Computed values

With PBE+D3(BJ), we obtain for a 2D form of trigonal HfSSe [P3m1, No. 156] (2 monolayers) an IP of 5.72 eV.
Measurements on CdS (P63mc) find an ionisation energy of 7.26 eV (photoemission). Calculations on the (10-10) surface of wurtzite CdS [P63mc] (7.2 Å film) with DFT-PBE yield an IP of 5.89 eV.
With r2SCAN+rVV10, we obtain for a 2D form of monoclinic ordered In0.5Ga0.5Se [Cm, No. 8] (2 monolayers) (remark: doubtful) an IP of 5.41 eV.
With DFT-PBEsol, we obtain for a (0001) surface slab of silica (approximately 13 Å thick, with S on the outermost O sites) an IP of 7.14 eV.
With HSE03, we obtain for the (001) surface of alpha-cristobalite GeO2 [P41212] (9.1 Å film) an IP of 9.13 eV.
With DFT-PBE, we obtain for a sheet of Hf2ZrS6 [C2/m] (2 layers) an IP of 6.44 eV.
In experiments on InSb (F-43m), the ionisation energy is 4.77 eV. Calculations on the (11-20) surface of wurtzite InSb [P63mc] (4.6 Å film) with DFT-PBEsol yield an IP of 5.01 eV.
When GaS (P63/mmc) is measured, the ionisation energy is 6.5 eV (ultraviolet photoemission in ultrahigh vacuum). Calculations on a sheet of β-GaS [P63/mmc] (4 layers) with r2SCAN+D3(BJ) yield an IP of 5.95 eV.
With DFT-PBE, we obtain for the (11-20) face of trigonal C2GeSi2Sn [P3m1, No. 156] (7.1 Å thick film) an IP of 4.35 eV.
Calculations on the (110) face of zinc-blende boron phosphide [F-43m, No. 216] (9.6 Å thick film) with SCAN yield an IP of 5.85 eV.
With DFT-PBEsol, we obtain for the (0001) face of phenacite-type germanium nitride (4.7 Å thick film) an IP of 6.00 eV.
With DFT-PBE, we obtain for the (11-20) face of trigonal ordered Sn0.25Si0.25Ge0.5 [P3m1, No. 156] (film thickness: 6.2 Å, termination: H) an IP of 5.03 eV.
Calculations on a 2D form of monoclinic arsenic selenide [C2/m, No. 12] (thickness 1 layer) with SCAN yield an IP of 5.37 eV.
Calculations on the (11-20) face of rhombohedral AlAsInP [R3m, No. 160] (4.0 Å thick film) with PBE+rVV10L yield an IP of 5.54 eV.
Experiment gives AgCl (Fm-3m) an ionisation energy of 6 eV (photoemission threshold). With PBE+D3, we obtain for the (001) face of chlorargyrite (silver chloride) (8.4 Å thick film) an IP of 5.58 eV.
Calculations on the (11-20) face of rhombohedral ordered Hg0.8Zn0.2S [R3m, No. 160] (6.2 Å thick film) with DFT-PBE yield an IP of 5.72 eV.